Computed values

Calculations on RuNiSi4 [R-3m] (at 3 GPa) with PBEsol yield a calculated band gap Eg of 0.00 eV.
With GFN1-xTB (tight binding), we obtain for Ga3PAs2 [#156] a K0 of 61 GPa.
With AM05, we obtain for CdZnS2 [#156] an average volume per atom of 22.4 Å3/atom.
With r2SCAN, we obtain for Sc2SnHfO6 [#148] (P = 3 GPa) a harmonic mean of the directional hole effective masses of 1.592 mₑ.
Calculations on SrMg2As2 [#164] with HSE06 yield a calculated direct gap Eg,dir of 2.322 eV.
Calculations on PdCuCoSn [P3m1] with vdW-DF-C09 yield a formation enthalpy of 0.24 eV/atom.
With GW (G0W0 from PBE), we obtain for zinc-blende BP a calculated band gap Eg of 1.92 eV. Measurements on it find a band gap of 2.0 eV (298 K).
Calculations on spinel CdCr2S4 (alternating spin-up and spin-down (001) planes) with PBEsol yield an average volume per atom of 18.6 Å3/atom. When CdCr2S4 (Fd-3m) is measured, the volume is 19.05 Å³/atom (diffraction).
With PBEsol, we obtain for RuFe2Pd [#123] (P = 6 GPa) (remark: doubtful) a magnetization M of 0.00 μB/atom.
Calculations on MgO [Fm-3m] (-1.6% uniaxial strain along [111]) with LDA yield a strain energy of 2.757 meV atom⁻¹ and a uniaxial stress (tension positive) of -5.741 GPa.
With PET-OMat-S (machine-learned potential), we obtain for an isolated sheet of WMoS2Se2 (+1.5% in-plane biaxial strain) (remark: without LO-TO splitting) a highest phonon wavenumber at q = 0 (without LO–TO splitting) of 391 1/cm.
With optB88-vdW, we obtain for ZrTaGe2Si2 [#5] a mean density of states in a window of roughly ±0.2 eV centred on EF of 0.299 states/eV per atom.
With Stillinger-Weber (force field), we obtain for CdZn3Se2Te2 [#115] an average volume per atom of 26.7 Å3/atom.
With PBEsol, we obtain for K4InTaCl12 [#166] ((0001) biaxial strain, ε = +1.5%) (remark: doubtful) a me* of 1.92 mₑ.
With PBEsol, we obtain for HgY [#221] an average volume per atom of 24.6 Å3/atom. In experiments on it, the volume is 24.96 Å³/atom (diffraction).
With HSE06, we obtain for SnZnO2 [P-6m2] a calculated band gap Eg of 0.00 eV.